{"compound": "Al6N2P3As", "space_group": "P3m1", "system": "+2% biaxial strain in the (0001) plane", "method": "r²SCAN", "volume [Å³ per atom]": 17.7}
{"compound": "PbPo", "space_group": "Fm-3m", "expt.": "volume = 35.77 Å³/atom (diffraction)", "method": "r²SCAN", "volume [Å³ per atom]": 37.0}
{"compound": "HfAsO4F", "space_group": "C2/m", "method": "r²SCAN", "volume [Å³ per atom]": 12.7}
{"compound": "AuCuIn", "space_group": "P-6m2", "method": "r²SCAN", "volume [Å³ per atom]": 17.3}
{"compound": "WCo2Zn", "space_group": "P4/mmm", "method": "PET-OMat-S (machine-learned potential)", "volume [Å³ per atom]": 12.5}
{"compound": "Ag5PdAl9", "space_group": "R3", "system": "(10-10)-plane biaxial strain: +2.4%", "method": "r²SCAN", "volume [Å³ per atom]": 17.7}
{"compound": "SrMgYTaO6", "space_group": "F-43m", "method": "HSE", "volume [Å³ per atom]": 12.2}
{"compound": "C4H4GaI3N2", "space_group": "P-1", "expt.": "volume = 19.56 Å³/atom (123 K, diffraction)", "method": "r2SCAN+D4", "volume [Å³ per atom]": 19.6}